Calculated properties

rhombohedral ZnSiN2 (R3m), (11-20) facet, 4.6 Å thick film; HSE06@PBE; calculated smallest valence-to-conduction band gap at the same k-point 2.698 eV
triclinic TiGeSi2N4O2 (P1); GGA-PBEsol; ⟨ε_∞⟩ 4.257
monoclinic Al6As5P (Cm); GGA-PBE; hole effective mass (harmonic mean over directions) 0.248 m0; arithmetic mean of the Voigt and Reuss shear moduli 41.00 GPa; VRH Young's modulus 102.8 GPa; highest phonon frequency at q = 0 for the cell used in the calculation 395.8 cm-1; ν_VRH 0.254; empirical-model Hv 6.191 GPa
orthorhombic Sb2Te3 (Pnma); PBE+D3(BJ); lattice parameter along the a axis 12.49 Å; b 4.216 Å; c-axis lattice parameter 12.02 Å; ρ 6.571 g/cm3; average nearest-neighbor distance 2.910 Å; average layer-to-layer distance 6.246 Å; vs expt.: Sb2Te3 (rhombohedral, R-3m): density = 6.52 g/cm³ (298 K)
orthorhombic ordered Zr0.5Ti0.5O2 (P21212); r²SCAN; calculated smallest valence-to-conduction band gap at the same k-point 3.079 eV; vs expt.: Zr0.5Ti0.5O2 (alloy, Pbcn): band gap = 3.65 eV (diffuse reflectance at room temperature)
trigonal MoSeTe (P-3m1), sheet, 1 monolayer; PBE+D2 (remark: doubtful); ionization energy 5.5 eV
tetragonal ZrGeTe (P4/nmm), (100) facet, 9.6 Å thick film; MACE-MPA-0 (machine-learned potential); E_surf 1.1 J/m2
rocksalt ZnO, (001) facet, 19.2 Å thick film; GGA-PBEsol; average nearest-neighbor distance 2.127 Å; film thickness measured between the outermost atomic centers 17.13 Å; closest atom–atom distance 2.105 Å
rhombohedral ScAl2InO6 (R3), neutral missing Al atom (site 2 of 2), cell size N_atoms = 40; GGA-PBEsol; calculated largest gap near E_F 3.307 eV; calculated occupied-unoccupied gap 0.000 eV
cubic KIn3 (Fm-3m), (110) facet, 5.4 Å thick film; GGA-PBE (remark: doubtful: it includes the strain energy of another functional's geometry); E_surf 0.1 J/m2
MgSiSb2 (Pna21); GGA-PBE; calculated energy gap 0.7 eV
hexagonal NbMoN2 (P-6m2); GGA-PBEsol; enthalpy of formation -0.9 eV per atom
monoclinic BiSb3SeTe5 (Cm); MACE-MPA-0+D3(BJ) (machine-learned potential) (remark: without LO-TO splitting); maximum zone-center phonon frequency (no LO-TO splitting) 174 cm-1
theta-Al2O3; PBE+D3 (remark: doubtful: it includes the strain energy of another functional's geometry); enthalpy of formation -3.1 eV per atom; vs expt.: Al2O3 (phase not stated): formation enthalpy = -1676 kJ/mol (298.15 K)
MoReS4 (Pm), sheet, 1 layer; r²SCAN+SOC; calculated energy gap 0.0 eV
tetragonal ordered Hf0.5Zr0.5O2 (I41/a); GGA-PBEsol; calculated energy gap 4.2 eV
orthorhombic TiSi3O8 (Immm), substitutional N impurity at the O site (site 2 of 3), 1 out of 24; r²SCAN+rVV10 (remark: doubtful); calculated largest gap near E_F 1.540 eV
rocksalt ScS (Fm-3m), (001) facet, 10.3 Å thick film; LDA; density of states within about 0.2 eV of the Fermi energy 0.646 states/eV per atom
orthorhombic Na2PdAs2 (Cmcm), (100) facet, 6.0 Å thick film; GGA-PBEsol; ionization energy 2.4 eV
PbSnTe2 (P4/mmm), (110) surface, 9.7 Å film; GGA-PBE; ionization energy 4.2 eV
GaTe, sheet; r²SCAN; lattice parameter along the a axis 4.085 Å; b 10.04 Å; average nearest-neighbor distance 2.552 Å; separation of the outermost nuclei along the surface normal 3.548 Å; average bond length from Ga to its 4 closest atoms 2.626 Å
orthorhombic TiPtGe2 (Pmn21), (100) facet, 3.7 Å thick film; GGA-PBE (remark: doubtful: it includes the strain energy of another functional's geometry); E_surf 1.2 J/m2
HfPdAl (F-43m), (110) surface, 4.3 Å film; AM05 (remark: doubtful: it includes the strain energy of another functional's geometry); E_surf 1.8 J/m2
orthorhombic In2Ga2PSb3 (Pmm2); GGA-PBE; average volume per atom 31 Å³ per atom
hexagonal Ag2Cr3Se6Te (P-62m); r²SCAN (remark: doubtful: it includes the strain energy of another functional's geometry); enthalpy of formation -0.2 eV per atom
orthorhombic ordered Hg0.6Zn0.4Te (Imm2); GGA-PBE; average volume per atom 34 Å³ per atom
hexagonal LaNi4Zn (P-6m2); GGA-PBEsol; lattice parameter along the a axis 5.036 Å; c-axis lattice parameter 3.891 Å; ρ 8.531 g/cm3; average nearest-neighbor distance 2.502 Å; average bond length from Ni to its 6 closest atoms 2.437 Å
orthorhombic HfPtSi2 (Pmn21), substitutional As impurity at the Si site (next to 3 Hf, 4 Pt and 3 Si), 1 out of 16; GGA-PBEsol; lattice parameter along the a axis 4.118 Å; b 5.682 Å; c-axis lattice parameter 5.272 Å; mean dopant–neighbour distance over the 10 closest atoms 2.774 Å; per-atom volume change ΔV/V_0 1.349 %
ZrSnS2Se2, sheet; GGA-PBE (remark: doubtful: the k-mesh, or the interpolation on it, may be too coarse); WF 6.0 eV
Cd2SSe (P3m1), Cu substituting for Cd (next to 1 S and 3 Se), 1 in 18; GGA-PBEsol; ΔE_sub 1.4 eV
orthorhombic ordered Sn0.25Si0.75 (Fmm2), (010) facet, H-terminated 14.5 Å slab; PET-MAD-S 1.6 (machine-learned potential); excess energy per unit surface area vs. the bulk and free H2 molecules 0.383 J/m2
orthorhombic TaVN2 (Imm2); GGA-PBEsol; enthalpy of formation -1.4 eV per atom